Crystal & Space group & Case & Theory & Remark & Result & observed \\
\hline
InSe & - & two-dimensional crystal, under an in-plane biaxial strain of +2% & DFT (PBE) & - & ΔE vs. the undeformed cell 5.314 meV/atom; mean in-plane stress (σ$_{xx}$ + σ$_{yy}$)/2 (negative in compression) 1.152 N/m & - \\
IrRh & #123 & -0.75% isotropic strain within the (001) plane & DFT (PBE) & - & density of electronic states g(E) within roughly 0.2 eV on either side of the Fermi level 1.162 states/eV per atom; average v$_{F}$ 5.917 10⁵ m/s; ΔE vs. the undeformed cell 2.891 meV/atom; mean in-plane normal stress in the tension-positive convention -4.263 GPa & - \\
MoCu & #166 & - & MACE-MPA-0 (machine-learned potential) & - & V/N 14.1 A^3/atom & - \\
Mo$_{4}$S$_{7}$Se & #156 & - & GFN1-xTB (tight binding) & doubtful: it relaxed to a cell whose proportions differ from the given one's by over 8% & effective mass of electrons 0.81 m0 & - \\
Si$_{2}$CO$_{6}$ & #5 & - & SevenNet-l3i5 (machine-learned potential) & - & bulk elastic modulus 72 GPa & - \\
CrTaTe₄ & No. 10 & - & rev-vdW-DF2 & - & density of electronic states g(E) within roughly 0.2 eV on either side of the Fermi level 0.408 states/eV per atom; spin polarization P close to the Fermi level -5.91 %; largest local magnetic moment (spin contribution) 2.667 Bohr magnetons & - \\
HfTiN$_{2}$ & #123 & - & DFT (PBEsol) & - & ΔH$_{f}$ -1.93 eV/atom & - \\
TiSiC$_{2}$ & #8 & +2.4% isotropic strain within the (001) plane & DFT (r2SCAN) & doubtful & effective mass of electrons 6.74 m0 & - \\
ScInSi2O7 & C2 & - & DFT (PBE) & - & effective mass of electrons 0.53 m0 & - \\
TiCo$_{2}$Be & #225 & - & DFT (PBE) & - & ν$_{VRH}$ 0.269; polycrystalline P-wave velocity 7.064 km/s; isotropic aggregate V$_{S}$ 3.973 km/s; elastic Debye temperature θ$_{D}$ 593.6 K & - \\
Cd$_{2}$Sn$_{2}$AsP$_{3}$ & #7 & - & DFT (r2SCAN) & doubtful: the gap is so narrow that the bands may be crossed or inverted & computed band-gap energy 0.06 eV & - \\
Y2FeAlO6 & Fm-3m & - & LAK & - & net spin moment 0.10 Bohr magnetons per atom & - \\
Pt$_{2}$SSe$_{2}$Te & #156 & - & rev-vdW-DF2 & - & computed band-gap energy 0.00 eV & - \\
iridarsenite (IrAs2) & P21/c & - & DFT (r2SCAN) & - & mean distance d$_{avg}$ of the 4 nearest atoms from the As site 2.474 Å & - \\
MgZnO2 & R3m & -1.5% biaxial strain in the (10-10) plane & HSE06@PBE & - & computed direct band gap 3.464 eV & MgZnO2 (alloy, P63mc): band gap 4.5 eV (film) \\
CaMgF4 & P4/mmm & -2% biaxial strain in the (100) plane & PBE0@PBE & - & computed direct band gap 9.213 eV & - \\
Nb$_{2}$Se$_{5}$ & #55 & 2 GPa & DFT (LDA) & doubtful: it includes the strain energy of another functional's geometry & enthalpy with the I4/mmm phase taken as zero -358.5 meV/atom & - \\
Mg$_{5}$Cd$_{3}$S$_{8}$ & #111 & - & PET-MAD-S 1.6 (machine-learned potential) & - & ΔH$_{f}$ -1.36 eV/atom & - \\
Ag6ZnIn & P4/mmm & -2.4% uniaxial strain along [100], other dimensions held & DFT (PBE) & - & computed band-gap energy 0.00 eV & - \\
Pb$_{2}$SeTe & #156 & - & DFT (PBE) & - & V/N 40.9 A^3/atom & - \\
CsTlH$_{2}$ & #166 & - & DFT (LDA) & doubtful: it includes the strain energy of another functional's geometry & ΔH$_{f}$ 0.04 eV/atom & - \\
Al₂GaInSc₈N₁₂ & No. 2 & (001) plane strained biaxially by -4.5% & DFT (PBE) & - & ΔE vs. the undeformed cell 73.77 meV/atom; mean in-plane normal stress in the tension-positive convention -25.75 GPa & - \\
Ge$_{2}$SiN$_{4}$ & #9 & - & DFT (PBE) & doubtful & harmonic average of the effective mass of holes over crystal directions 1.337 m0 & - \\
TiCoAl$_{2}$ & #225 & - & DFT (PBE) & doubtful: the cell is unstable against strain in DFT & single-crystal elastic constant C11 109.2 GPa; single-crystal elastic constant C12 140.6 GPa; single-crystal elastic constant C44 40.39 GPa & - \\
TiGePTe2 & - & sheet, -1% biaxial strain in its plane & DFT (r2SCAN) & doubtful & WF 4.89 eV & - \\
Pt$_{2}$NiCu$_{9}$ & #123 & - & DFT (r2SCAN) & doubtful & density of electronic states g(E) within roughly 0.4 eV on either side of the Fermi level 0.437 states/eV per atom & - \\
MnCu$_{2}$ & #62 & +1.5% uniaxial deformation along [100] & DFT (PBE) & - & net spin moment 0.00 Bohr magnetons per atom & - \\
RbAgCl$_{2}$ & #164 & - & PET-OMat-S (machine-learned potential) & - & single-crystal elastic constant C11 33.34 GPa; single-crystal elastic constant C12 20.40 GPa; single-crystal elastic constant C13 16.78 GPa; single-crystal elastic constant C33 47.22 GPa; single-crystal elastic constant C44 -0.60 GPa & - \\
BaSrRuTiO$_{6}$ & #129 & - & MACE-MPA-0 (machine-learned potential) & - & bulk elastic modulus 164 GPa & - \\
BaCu$_{2}$PBr & #107 & +3% isotropic strain within the (001) plane & DFT (PBE) & - & a-axis lattice constant 4.271 Å; unit-cell edge length c 14.24 Å; ρ$_{calc}$ 4.798 g/cm3; average nearest-neighbor distance 2.731 Å; shortest P–X distance (X in the first shell) 2.250 Å; maximum distance from P to its first-shell neighbors 2.250 Å & - \\
CoPd & #166 & - & DFT (PBE) & - & density of electronic states g(E) within roughly 0.2 eV on either side of the Fermi level 1.165 states/eV per atom; average v$_{F}$ 3.389 10⁵ m/s; spin polarization P close to the Fermi level -75.61 %; largest local magnetic moment (spin contribution) 1.924 Bohr magnetons & CoPd (phase not stated): ordered moment 1.97 μB (for Co, neutron diffraction) \\
HfWO$_{5}$ & #6 & - & PET-OMat-S (machine-learned potential) & - & Hill shear modulus 62.49 GPa; Hill Young's modulus E$_{H}$ 160.0 GPa & - \\